We ran DFT (PBEsol) on a Cd-for-Al substitution in Co2Al2Si (P-3m1) (1 of 12 replaced) and found that its substitution energy is 1.7 eV.
We ran DFT (PBEsol) on LaSc2In3 (P4/mmm) (remark: without LO-TO splitting) and found that its maximum zone-center phonon frequency (no LO-TO splitting) is 197 cm^-1.
When the (010) Li2TlCl3 surface (Immm) (thickness t = 10.2 Å) is calculated with PET-OMat-S (machine-learned potential), the γ_surf is 0.1 J m⁻².
When Co7Al (Fm-3m) is calculated with PBEsol+DMFT, the highest long-lived on-site d-electron moment in the paramagnetic (PM) phase is 0.735 μB and the largest instantaneous d-shell magnetic moment is 1.651 μB.
When ordered Hf0.75Ti0.25Se2 (P1) is calculated with MS0 (remark: doubtful: it includes the strain energy of another functional's geometry), the heat of formation is -1.1 eV per atom.
We ran EV93 on Zn substituting for Si in Cu2CdSiSe4 (Pmn21) (1 in 4) and found that its computed maximum gap around the Fermi energy is 0.960 eV and its computed occupied-unoccupied gap is 0.000 eV.
When neutral antisite Hf on the Ti sublattice (site 1 of 3) in ordered Hf0.5Ti1.5Pd (P4mm) (24-atom supercell) is calculated with hybrid DFT (HSE06), the average DOS within approximately ±0.4 eV of the Fermi level is 0.523 states/eV per atom.
We ran PET-OMat-S (machine-learned potential) on In2TeS4 (I4/m) and found that its elastic stiffness c44 is 3.80 GPa, its νH is 0.205, its speed of sound (longitudinal, polycrystalline) is 2.638 km s⁻¹, its S-wave velocity of the polycrystalline material is 1.607 km s⁻¹ and its Debye temperature ΘD from the average sound velocity is 173.5 K.
When a Se-for-O substitution (6-fold site) in Cs2CaCd2O4 (C2/m) (1 of 12 replaced) is calculated with SevenNet-l3i5 (machine-learned potential), the substitution energy is 1.3 eV.
When an Al-for-Mn substitution in MnCrF5 (C2/c) (1 of 4 replaced) is calculated with DFT (r2SCAN), the unit cell dimension a is 8.523 Å, the b-axis lattice constant is 6.292 Å, the cell parameter along the c axis is 7.529 Å and the relative change in volume per atom is 0.203 %.
When a Be-for-Si substitution in ringwoodite (magnesium orthosilicate) (1 of 4 replaced) is calculated with PET-OMat-S (machine-learned potential), the substitution energy is 6.1 eV.
When Co4PtNi15 (P4/mmm) is calculated with hybrid DFT (HSE06), the average DOS within approximately ±0.4 eV of the Fermi level is 0.372 states/eV per atom, the spin polarization near the Fermi level is -42.99 % and the maximum site-projected spin moment is 2.320 μB.
When LaFe2Si (R3m) is calculated with PET-OMat-S (machine-learned potential), the arithmetic mean of the Voigt and Reuss shear moduli is 40.85 GPa, the Hill-averaged Young's modulus is 105.7 GPa, the elastic stiffness c11 is 157.8 GPa, the elastic stiffness c12 is 32.38 GPa, the elastic stiffness c13 is 63.96 GPa and the elastic stiffness c33 is 133.4 GPa.
When neutral antisite S on the Cr sublattice in Cr2AgS4 (I41/amd) (28-atom supercell) is calculated with DFT (r2SCAN), the average DOS within approximately ±0.4 eV of the Fermi level is 0.325 states/eV per atom, the spin polarization near the Fermi level is 60.58 %, the total magnetization of the cell is 18.23 μB and the maximum site-projected spin moment is 2.891 μB.
When AlNi6Cu (P4/mmm) is calculated with DFT (r2SCAN), the magnetic moment is 0.4 μB per atom.
We ran PBEsol+DMFT on W4Ru3Ir (Fmm2) and found that its highest long-lived on-site d-electron moment in the paramagnetic (PM) phase is 0.090 μB, its largest instantaneous d-shell magnetic moment is 1.525 μB and its QP mass enhancement is 1.054.
When the (110) Sn3Te surface (P4/mmm) (thickness t = 9.2 Å) is calculated with DFT (PBEsol), the γ_surf is 0.4 J m⁻².
We ran PET-OMat-S (machine-learned potential) on ordered SrMg1.5Cd0.5SbBi (Cm) and found that its heat of formation is -0.6 eV per atom.
When the (101) surface of Ca5PdAg4 (P4/mmm) (3.5 Å film) is calculated with DFT (r2SCAN), the E_vac − EF is 3.1 eV.
When a Zn-for-vanadium substitution in zircon lutetium orthovanadate (1 of 6 replaced) is calculated with PBE0, the computed maximum gap around the Fermi energy is 2.175 eV, the computed occupied-unoccupied gap is 0.000 eV, the total magnetization of the cell is 3 μB and the maximum site-projected spin moment is 0.616 μB. Experimentally, undoped LuVO4 (I41/amd) has a band gap of 3.79 eV (normal-incidence reflectance maximum).
We ran HSE06+D3 on a sheet of Mo2Se3Te (P2/m) (1 layer) (remark: doubtful) and found that its CBM depth below vacuum is 3.9 eV.
We ran OFR2 on SrNi2Ga2 (P4/nmm) and found that its average DOS within approximately ±0.2 eV of the Fermi level is 0.635 states/eV per atom.
We ran SevenNet-l3i5 (machine-learned potential) on Mg5ZnGe3O12 (P1) and found that its S-wave velocity of the polycrystalline material is 2.955 km s⁻¹ and its Debye temperature ΘD from the average sound velocity is 413.0 K.
We ran DFT (r2SCAN) on the (11-20) surface of BaZnGa (P63/mmc) (10.9 Å film) and found that its ⟨dNN⟩ is 2.797 Å, its film thickness (nucleus to nucleus) is 8.855 Å and its minimum nearest-neighbour distance is 2.435 Å.